Task: estimate the r2SCAN result for the point defect P_Cu in chalcopyrite copper aluminum sulfide (1 in 8).
Answer: theoretical widest gap near the Fermi level 1.512 eV and theoretical gap between filled and empty levels 1.512 eV
As measured, undoped CuAlS2 (chalcopyrite, I-42d) has a band gap of 3.49 eV (300 K, direct, electroreflectance).

Task: estimate the DD-r2SCANH result for ordered CsBr0.6I0.4 (space group C2/m).
Answer: theoretical widest gap near the Fermi level 6.696 eV and theoretical gap between filled and empty levels 6.696 eV

Q: What does r2SCAN give for a neutral He interstitial in LaCoPoO6 (space group P312) (27-atom cell)?
A: The theoretical widest gap near the Fermi level is 1.247 eV and the theoretical gap between filled and empty levels is 1.247 eV.

Task: estimate the HSE06 result for ordered ZnS0.625Se0.375 (space group R3m).
Answer: theoretical widest gap near the Fermi level 2.567 eV and theoretical gap between filled and empty levels 2.567 eV

Task: estimate the HSE06 result for Fe substituting for Mn in FrRbMnF5 (space group Pmmm) (1 in 4).
Answer: theoretical widest gap near the Fermi level 3.947 eV, theoretical gap between filled and empty levels 3.947 eV, net spin moment of the cell 1 μB and largest spin moment on one atom 4.238 μB

Task: estimate the PBE0 result for B-tantalum(V) oxide.
Answer: theoretical widest gap near the Fermi level 5.511 eV and theoretical gap between filled and empty levels 5.511 eV
When Ta2O5 (phase not stated) is measured, the band gap is 3.9 eV.

Q: What does HSEsol give for Ba2TiSe4 (space group P2_1/m)?
A: The theoretical widest gap near the Fermi level is 2.691 eV and the theoretical gap between filled and empty levels is 2.691 eV.

Q: What does HSE06 give for the point defect Ga_Al in CdAlSbSe (space group R3m) (6.25% Ga)?
A: The theoretical widest gap near the Fermi level is 1.215 eV and the theoretical gap between filled and empty levels is 1.215 eV.

Q: What does HSE06 give for In6GaAs7 (space group P1)?
A: The theoretical widest gap near the Fermi level is 0.492 eV and the theoretical gap between filled and empty levels is 0.492 eV.

Q: What does PBE0 give for Y substituting for Sc (site 3 of 5) in Sc5Cu5O13 (space group P1) (20% Y) (remark: doubtful)?
A: The theoretical widest gap near the Fermi level is 1.260 eV, the theoretical gap between filled and empty levels is 1.260 eV, the net spin moment of the cell is 2 μB and the largest spin moment on one atom is 0.692 μB.

Task: estimate the LDA result for Se substituting for O (site 2 of 3) in SO3 (space group P21/c) (1 in 24).
Answer: theoretical widest gap near the Fermi level 3.295 eV and theoretical gap between filled and empty levels 3.295 eV

Q: What does HSE06 give for Sr4CaO5 (space group I4/m)?
A: The theoretical widest gap near the Fermi level is 4.884 eV and the theoretical gap between filled and empty levels is 4.884 eV.

Q: What does HSE06+D3(BJ) give for the point defect As_Se (site 2 of 3) in ordered W0.5Mo0.5Se1.5Te0.5 (space group Pmm2) (1 in 12)?
A: The theoretical widest gap near the Fermi level is 0.799 eV and the theoretical gap between filled and empty levels is 0.000 eV.

Task: estimate the HSE06 result for the point defect F_S in AgHS (space group C2/m) (1 in 16).
Answer: theoretical widest gap near the Fermi level 1.531 eV and theoretical gap between filled and empty levels 0.000 eV

Q: What does B3PW91 give for the point defect Rh_Si in Si2CN4 (space group Aea2) (6.25% Rh)?
A: The theoretical widest gap near the Fermi level is 1.921 eV, the theoretical gap between filled and empty levels is 1.921 eV, the net spin moment of the cell is 1 μB and the largest spin moment on one atom is 0.464 μB.

Task: estimate the HSE06 result for HfSn3S5Se3 (space group Cm).
Answer: theoretical widest gap near the Fermi level 1.104 eV and theoretical gap between filled and empty levels 1.104 eV

Q: What does DD-r2SCANH give for the point defect Ti_Sc (site 1 of 2) in scandium sesquisulfide (space group Fddd) (1 in 16) (remark: doubtful)?
A: The theoretical widest gap near the Fermi level is 1.343 eV and the theoretical gap between filled and empty levels is 1.343 eV.
As measured, undoped Sc2S3 (Fddd) has a band gap of 2.8 eV.

Task: estimate the HSE06 result for the neutral point defect Cu_i in In6AlAs5Sb2 (space group P1) (28-atom cell).
Answer: theoretical widest gap near the Fermi level 0.269 eV and theoretical gap between filled and empty levels 0.000 eV

Task: estimate the TPSSh result for stannite Cu2CdSiTe4.
Answer: theoretical widest gap near the Fermi level 1.101 eV and theoretical gap between filled and empty levels 1.101 eV

Task: estimate the r2SCAN0 result for the point defect Cu_Hg in mercuric cyanamide (space group P2_1/c) (1 in 8) (remark: doubtful).
Answer: theoretical widest gap near the Fermi level 3.354 eV

Q: What does GW (G₀W₀@r2SCAN) give for a neutral Te vacancy (site 3 of 8) in BiSb5SeTe8 (space group P1) (30-atom cell)?
A: The theoretical widest gap near the Fermi level is 0.499 eV and the theoretical gap between filled and empty levels is 0.499 eV.

Q: What does HSE06 give for ordered Ga0.5Al0.5As0.5Sb0.5 (space group P3m1) (remark: doubtful)?
A: The theoretical widest gap near the Fermi level is 0.454 eV.

Q: What does DD-r2SCANH give for the point defect Fe_Sn in tin(IV) sulfide (space group I4_1/amd) (1 in 8) (remark: doubtful)?
A: The theoretical widest gap near the Fermi level is 1.593 eV.
When undoped SnS2 (2H polytype, hexagonal layered, P-3m1) is measured, the band gap is 2.25 eV (single crystal, 300 K, FTIR optical absorption).

Q: What does r2SCAN0 give for Na2SnBr4 (space group Cmmm)?
A: The theoretical widest gap near the Fermi level is 4.255 eV and the theoretical gap between filled and empty levels is 4.255 eV.

Q: What does HSE06 give for NaAu3ZrTe4 (space group P-43m)?
A: The theoretical widest gap near the Fermi level is 1.397 eV and the theoretical gap between filled and empty levels is 1.397 eV.

Task: estimate the r2SCAN result for H2FePO5 (space group C2/c) (remark: not the ground state).
Answer: theoretical widest gap near the Fermi level 1.164 eV and theoretical gap between filled and empty levels 1.164 eV

Q: What does B1WC give for the point defect In_Pb (site 1 of 2) in Pb3SnO6 (space group R-3) (16.7% In)?
A: The theoretical widest gap near the Fermi level is 1.240 eV, the net spin moment of the cell is 1 μB and the largest spin moment on one atom is 0.115 μB.

Q: What does LDA give for the neutral point defect O_i in ordered Cd0.125Zn0.875O (space group P3m1) (48-atom cell)?
A: The theoretical widest gap near the Fermi level is 0.355 eV and the theoretical gap between filled and empty levels is 0.355 eV.

Q: What does HSE06 give for ordered Mg0.5Cd0.25Zn0.25Se (space group P3m1)?
A: The theoretical widest gap near the Fermi level is 2.298 eV and the theoretical gap between filled and empty levels is 2.298 eV.

Q: What does B3LYP give for the neutral point defect V_B in Ga2Al3BN6 (space group R3) (48-atom cell)?
A: The theoretical widest gap near the Fermi level is 2.951 eV, the theoretical gap between filled and empty levels is 1.587 eV, the net spin moment of the cell is 3 μB and the largest spin moment on one atom is 0.552 μB.

Q: What does optB88-vdW give for the point defect Lu_La in lanthanum stannate pyrochlore (1 in 8)?
A: The theoretical widest gap near the Fermi level is 2.970 eV and the theoretical gap between filled and empty levels is 2.970 eV.
Experiment gives undoped La2Sn2O7 (cubic, Fd-3m) an optical gap of 3.93 eV (hydrothermal powder, 13 nm crystallites, from absorption edge, UV-vis diffuse reflectance).

Q: What does r2SCAN give for the point defect Zr_Ti in Tl3TiOF5 (space group P1) (1 in 4)?
A: The theoretical widest gap near the Fermi level is 3.652 eV and the theoretical gap between filled and empty levels is 3.652 eV.